Within HSE03, the point defect V(Si)^0 in diamond cubic Si (space group Fd-3m) (32-atom supercell) is found to have a calculated widest gap near the Fermi level of 0.210 eV and a calculated gap between filled and empty levels of 0.000 eV. In the lab, undoped Si (diamond cubic, Fd-3m) shows a band gap of 1.12 eV (300 K, absorptance spectroscopy with Tauc analysis).